Calculated properties

DFT-PBEsol run on indium monobismuthide (InBi) (Immm), +1% uniaxial strain along [100] finished: largest In–ligand distance in the first coordination shell = 3.302 Å, avg. transverse strain εT = -0.226 %
r²SCAN+D4 run on GaAgSeTe (R3m) (remark: doubtful: it includes the strain energy of another functional's geometry) finished: formation enthalpy = -0.1 eV/atom
r²SCAN+rVV10 run on Bi2Sb2Se3Te3 (Pm), -0.5% biaxial strain in the (001) plane finished: computed VBM–CBM gap = 0.3 eV
DFT-r2SCAN run on Ni2CoSi6 (Immm) finished: mean atomic volume = 13 Å3/atom
DFT (LDA) run on MoWS4 (P-6m2), +1% biaxial strain in the (0001) plane finished: strain energy = 3.311 meV per atom, average of the two in-plane principal stresses (tension taken as positive) = 3.047 GPa
HSE06@PBE run on cubic hafnium(IV) oxide (Fm-3m), at 9 GPa finished: computed Eg^dir = 5.691 eV [observed: HfO2 (phase not stated) at ambient pressure: smallest direct gap 5.9 eV]
PET-MAD-S 1.6 (machine-learned potential) run on ScInN2 (C2/m), +1.2% uniaxial strain along [001] finished: strain energy = 1.510 meV per atom, uniaxial stress σ (positive in tension) = 3.359 GPa
DFT-PBEsol run on Bi2LiNaO6 (R3) finished: formation enthalpy = -1.2 eV/atom
PET-OMat-S (machine-learned potential) run on NaKH2 (P4/mmm), +4.5% shear strain between [110] and [001] finished: strain energy = 1.662 meV per atom, shear stress τ = 0.623 GPa
HSE06@PBE run on Zn2SiGeP4 (Pc), +3.6% biaxial strain in the (010) plane, other dimensions held finished: computed VBM–CBM gap = 1.6 eV
DFT-PBEsol run on InGaAlN3 (Cm), +3% biaxial strain in the (001) plane finished: electron effective mass m* = 0.14 m0
DFT-r2SCAN run on BaSrO4 (I422) finished: mean atomic volume = 15 Å3/atom
DFT-PBEsol run on Sn3La2Na2O10 (I4/mmm) finished: mean atomic volume = 14 Å3/atom
PET-MAD-S 1.6 (machine-learned potential) run on Al7InN8 (P4/mmm), +3% biaxial strain in the (001) plane finished: strain energy = 19.39 meV per atom, average of the two in-plane principal stresses (tension taken as positive) = 11.05 GPa
TPSS run on Zn6SeSTe4 (P3) finished: directional harmonic mean hole mass ⟨1/mh*⟩⁻¹ = 0.261 m0
DFT-PBE run on SbVP2Cl2 (P-6m2) (remark: doubtful: it includes the strain energy of another functional's geometry) finished: formation enthalpy = -0.3 eV/atom
DFT-PBEsol run on Al3Ga2In2P7 (I-4m2), -1% uniaxial strain along [001] finished: avg. transverse strain εT = 0.345 %
PBE+D3 run on In2Na (I4/mmm) finished: mean atomic volume = 26 Å3/atom
r²SCAN+rVV10 run on CoNiBe2 (Fm-3m) (remark: doubtful: it includes the strain energy of another functional's geometry) finished: formation enthalpy = -0.4 eV/atom
DFT-PBE run on niccolite (nickel monoarsenide), +1.5% uniaxial strain along [11-20] (remark: doubtful) finished: mean Fermi velocity ⟨vF⟩ = 5.225 10⁵ m/s
vdW-DF-C09 run on titanium(III) nitride (TiN) finished: mean atomic volume = 9 Å3/atom [observed: volume 9.51 Å³/atom (diffraction)]
PET-OMat-S (machine-learned potential) run on zinc monoxide (ZnO) (P42/mnm) finished: bulk modulus B = 120 GPa [observed: ZnO (hexagonal, P63mc): bulk modulus 143 GPa (polycrystal, 293 K)]
DFT-r2SCAN run on GaInP2 (P3m1), +2% uniaxial strain along [0001], other dimensions held finished: strain energy = 4.680 meV per atom, uniaxial stress σ (positive in tension) = 3.242 GPa
TPSS run on RuSmSi (P4/nmm) finished: magnetic moment = 2.0 Bohr magnetons per atom [observed: saturation moment per atom 0.05 μB (magnetization)]